Task: estimate the r2SCAN result for K2NiF4-type CoLaSrO4 (space group I4mm).
Answer: crystallographic density Dx 6.54 g/cc, energy relative to competing phases -29 meV/atom and cohesive energy 5.82 eV atom⁻¹

Task: estimate the r2SCAN+U result for triclinic NbMnF6 (space group P-1).
Answer: formation energy -3.16 eV atom⁻¹

Task: estimate the r2SCAN+U result for CrAcO3 (space group Pm-3m).
Answer: theoretical direct band gap 2.94 eV

Task: estimate the PBE result for tetragonal IrU3Sb4 (space group I-42d).
Answer: volume 25.6 Å³/atom

Task: estimate the PBE result for Tm3Sc3S8 (space group R-3m).
Answer: shear modulus of elasticity 53 GPa and Young's modulus (Y) 132 GPa

Task: estimate the G₀W₀@r2SCAN, before the exciton result for tetragonal MgBaNH (space group P4/nmm).
Answer: theoretical QP gap Eg (G₀W₀, no e–h interaction) 3.21 eV

Task: estimate the PBE result for fluorite-type CuAl2 (space group Fm-3m).
Answer: volume 16.1 Å³/atom
Measurements on CuAl2 (I4/mcm) find a volume of 14.96 Å³/atom (diffraction).

Q: What does r2SCAN+rVV10 give for mackinawite (iron monosulfide)?
A: The maximum local magnetic moment is 2.93 μ_B, the magnetization is 0.00 T and the energy of the lowest non-ferromagnetic order relative to the ferromagnetic state is -369 meV per magnetic atom.
In the lab, FeS (hexagonal) shows an ordered moment of 4 μB (for Fe, neutron diffraction).

Q: What does r2SCAN give for cubic Pd2NaKH6 (space group Fm-3m)?
A: The crystallographic density Dx is 4.69 g/cc, the cohesive energy is 2.66 eV atom⁻¹ and the DOS at EF is 0.133 per eV per atom.

Task: estimate the r2SCAN+rVV10 with independent particles and HSE06's gap, at long wavelengths result for orthorhombic PtK2P2 (space group Cmcm) (gap: HSE06, wavelength: 589, thickness: 500).
Answer: static refractive index in the independent-particle approximation 2.92 and zero-frequency birefringence at the independent-particle level 0.891

Task: estimate the r2SCAN result for Gd2PdSe4 (space group I-42d).
Answer: formation energy -1.47 eV atom⁻¹

Q: What does r2SCAN give for KLaSiS4 (space group P21)?
A: The crystallographic density Dx is 3.01 g/cc, the energy relative to competing phases is -49 meV/atom and the cohesive energy is 4.74 eV atom⁻¹.
Experimentally, KLaSiS4 (monoclinic) has a density of 3.127 g/cm³ (single crystal, from X-ray cell).

Q: What does r2SCAN give for orthorhombic Ti3O2F5 (space group Immm)?
A: The crystallographic density Dx is 3.91 g/cc, the energy relative to competing phases is 42 meV/atom, the cohesive energy is 5.86 eV atom⁻¹ and the DOS at EF is 0.34 per eV per atom.

Q: What does r2SCAN give for tetragonal Au6BaAs2 (space group P4/mmm)?
A: The net magnetic moment μ is 0.00 μB/atom.

Q: What does HSEsol give for cubic TaNa3Se4 (space group I-43m)?
A: The net magnetic moment μ is 0.00 μB/atom.

Task: estimate the PBE result for monoclinic BiSn3PdCs3 (space group P21/m).
Answer: formation energy -0.38 eV atom⁻¹

Task: estimate the r2SCAN result for monoclinic MgI2O8 (space group C2/c).
Answer: crystallographic density Dx 4.94 g/cc, energy relative to competing phases 187 meV/atom and cohesive energy 3.07 eV atom⁻¹

Task: estimate the r2SCAN result for Ta3Re2C3 (space group I4/mmm).
Answer: theoretical energy band gap 0.00 eV

Q: What does HSE06 give for Cu3PS4 (space group I-42m)?
A: The theoretical energy band gap is 2.39 eV.

Task: estimate the r2SCAN+U result for monoclinic dimolybdenum pentoxide (space group C2/c).
Answer: maximum spin polarization of the current over all directions 0.0 %, max. AM spin splitting 0.00 eV, avg. altermagnetic splitting ΔE_avg 0.000 eV and energy of the lowest non-altermagnetic order relative to the lowest altermagnetic order -202.5 meV per magnetic atom

Q: What does r2SCAN+U give for monoclinic MoVCl4F2 (space group C2/m)?
A: The formation energy is -1.93 eV atom⁻¹.

Task: estimate the r2SCAN result for A-site-ordered perovskite V4Mn3CaO12.
Answer: crystallographic density Dx 4.98 g/cc, energy relative to competing phases -2 meV/atom, cohesive energy 5.80 eV atom⁻¹ and DOS at EF 0.48 per eV per atom

Q: What does PBE give for NdRuB2 (space group Pnma) (remark: 4f moments left out)?
A: The net magnetic moment μ is 0.00 μB/atom.

Task: estimate the HSE06 result for triclinic AgTl2BSe4 (space group P-1).
Answer: theoretical energy band gap 0.66 eV

Task: estimate the PBE result for tetragonal Rh4MgSbAs2 (space group P4/mmm).
Answer: crystallographic density Dx 8.26 g/cc, energy relative to competing phases 102 meV/atom, cohesive energy 4.57 eV atom⁻¹ and DOS at EF 0.42 per eV per atom

Q: What does r2SCAN give for β-NiZrH (space group Cmcm)?
A: The formation energy is -0.46 eV atom⁻¹.

Task: estimate the r2SCAN result for YMn2O4 (space group P-1).
Answer: crystallographic density Dx 5.55 g/cc, energy relative to competing phases 40 meV/atom and cohesive energy 5.81 eV atom⁻¹

Task: estimate the DD-r2SCANH result for orthorhombic Li2B2O3F2 (space group Ccc2).
Answer: DD-r²SCANH Eg(min. direct) − Eg(fundamental) 0.31 eV

Task: estimate the r2SCAN result for orthorhombic V2LiKO6 (space group Fdd2).
Answer: crystallographic density Dx 2.17 g/cc, energy relative to competing phases 54 meV/atom and cohesive energy 5.37 eV atom⁻¹

Task: estimate the r2SCAN+U result for monoclinic NiRb3F6 (space group C2/m).
Answer: theoretical direct band gap 1.46 eV

Q: What does r2SCAN give for orthorhombic In4Pt2Gd5 (space group Pbam) (remark: the magnetic order is undecided)?
A: The net magnetic moment μ is 0.73 μB/atom.

Task: estimate the r2SCAN result for orthorhombic MnSr2P2 (space group Ibam).
Answer: volume 25.3 Å³/atom